Lu6TeS12 (R-3, No. 148), using the Sc6TeS12 cell parameters | DFT-PBEsol (remark: without LO-TO splitting) | highest zone-center phonon frequency 366 cm⁻¹
GdVO4 (P4/nbm, No. 125), -3% axial strain in the [110] direction | MACE-MPA-0+D3(BJ) (machine-learned potential) | volume 12 Å³ per atom [measured: unstrained GdVO4 (I41/amd): volume = 13.86 Å³/atom (293 K, diffraction)]
SrZn4Si3 (P4/mmm, No. 123) | r2SCAN+SOC | formation energy -0.2 eV per atom
orthorhombic PtSi, (100) plane strained biaxially by +3% | DFT-PBEsol | lattice constant a 5.443 Å | lattice constant b 3.716 Å | lattice constant c 6.091 Å | density 12.04 g/cm³ | mean distance to the nearest neighbour 2.417 Å | shortest distance from Pt to its first shell of neighbours 2.417 Å [measured: PtSi (oP8, Pnma): a = 5.93 Å (on the paper's own axes); unstrained PtSi (MnP type, Pnma): density = 12.4 g/cm³]
Zr3S5Te (P3m1), +1.5% uniaxial strain along [11-20] | DFT (LDA) | density of states within about 0.2 eV of the Fermi level 0.208 states/eV per atom | energy relative to the unstrained cell 1.664 meV/atom | uniaxial stress, positive in tension 1.593 GPa
MgZn7O8 (P3m1, No. 156) | DFT-PBEsol | formation energy -1.6 eV per atom
ZrRh (Pnma, No. 62), using the ZrAl cell parameters | DFT (r2SCAN) | density of states within about 0.2 eV of the Fermi level 0.623 states/eV per atom
HfPtSSe3 (P3m1), +4.5% biaxial strain in the (0001) plane | r2SCAN+D3(BJ) (remark: without LO-TO splitting) | highest zone-center phonon frequency 278 cm⁻¹
TiSi3C4 (Pmm2, No. 25) | r2SCAN+rVV10 | computed band gap 1.6 eV
K2NiF4-type Rb2ZnF4 (I4/mmm, No. 139) | AM05 | lowest optical phonon at the zone centre (negative if imaginary) 73.27 cm⁻¹
CuSiSO2 (Pmc2_1, No. 26), at p = 1 GPa | HSE06+D3(BJ) (remark: doubtful) | volume 13 Å³ per atom
TaNi2Al (P4/mmm) | hybrid DFT (HSE06) | computed band gap 0.0 eV [measured: TaNi2Al (Heusler, Fm-3m): band gap = 0 eV (a metal, no gap)]